DFT results

According to DFT (PBEsol), a 2D slab of Mo2S3Se (-1.2% biaxial strain in its plane) has a strain energy of 4.694 meV atom⁻¹ and an average in-plane stress σ2D (+ tensile, − compressive) of -2.078 N/m. At the PET-OMAD-S (machine-learned potential) level, Ge2Sb2Se5 (space group #8) shows a volume of 25.2 Å³ per atom. At the DFT (PBE) level, ScIr2 (space group Fd-3m) (on the lattice of ScNi2) shows a mean nearest-neighbor separation of 2.584 Å and an average distance from the Ir site to its 6 nearest neighbors of 2.443 Å. According to EAM (force field), Pt3Ag2Cu7 (space group #115) has a lowest zone-center optical phonon frequency (negative if imaginary) of 60.72 cm^-1. At the PET-MAD-S 1.6 (machine-learned potential) level, Pb5Se4Te (space group C2/m) (at 0.5 GPa) shows a volume of 30.4 Å³ per atom. At the rigid-ion Morse (force field) level, Sc2O3 (space group #160) (remark: without LO-TO splitting) shows a highest phonon wavenumber at q = 0 (without LO–TO splitting) of 849 cm^-1. Experiment gives Sc2O3 (Ia-3) a highest zone-centre phonon of 669 cm⁻¹ (powder, Raman). At the DFT (PBE) level, ZrWO5 (space group #38) shows an E_form of -2.62 eV/atom. At the AM05 level, MoSiC2 (space group #156) shows a volume of 11.5 Å³ per atom. At the MACE-MPA-0 (machine-learned potential) level, YAl3O6 (space group #12) shows a volume of 11.7 Å³ per atom. According to DFT (PBE), L10 PdPt (space group #123) has a volume of 15.4 Å³ per atom. At the DFT (PBE) level, Mg3Zn2O5 (space group R-3m) (at 2 GPa) shows a calculated Eg of 2.33 eV. According to DFT (PBE), TaNb3N4 (space group #166) has a length of lattice vector a of 3.130 Å, a lattice constant c of 30.54 Å, a ρ of 9.915 g/cm3, a mean nearest-neighbor separation of 2.201 Å, a min. N–1NN distance of 2.189 Å and a longest N bond length in the first coordination shell of 2.236 Å. According to DFT (PBEsol), GaLuO3 (space group #12) has a volume of 13.0 Å³ per atom. At the RPBE level, TaNbP2 (space group #25) (Pmm2 order with 12% unlike pairs) (remark: doubtful: it includes the strain energy of another functional's geometry) shows an E_form of -0.92 eV/atom. According to DFT (PBEsol), L12 ScGa3 (space group Pm-3m) has a mean density of states in a window of roughly ±0.2 eV centred on EF of 0.434 states/eV per atom. At the revTPSS level, Ti4Nb4Si5Ge3 (space group #6) (remark: doubtful: it includes the strain energy of another functional's geometry) shows an E_form of -0.52 eV/atom. At the DFT (PBE) level, Cu3TeS3Cl (space group #160) (+0.5% biaxial strain in the (11-20) plane) shows an out-of-plane strain normal to (11-20) of -0.404 %. At the DFT (PBEsol) level, PtPdNi2Ge4 (space group #6) (-2.25% uniaxial strain along [010]) shows a volume of 14.5 Å³ per atom. At the DFT (PBE) level, Cu2ScAlO4 (space group #164) shows a CBM effective mass of 0.59 m_e. At the DFT (LDA) level, BaPbZr2O6 (space group #8) shows a total energy with respect to the Amm2 structure of 0.00 meV atom⁻¹. At the DFT (PBEsol) level, MgZnNF (space group P3m1) shows a lowest zone-center optical phonon frequency (negative if imaginary) of 61.22 cm^-1. According to DFT (PBE), Cr3CoPdNi (space group #99) (remark: doubtful) has a net magnetization of 0.81 μ_B/atom. At the optB86b-vdW level, RbOH (space group #63) shows a harmonic mean of the directional hole effective masses of 1.926 m_e. At the DFT (PBE) level, AlBN2 (space group #156) (-1.2% biaxial strain in the (0001) plane) (remark: without LO-TO splitting) shows a highest phonon wavenumber at q = 0 (without LO–TO splitting) of 1006 cm^-1.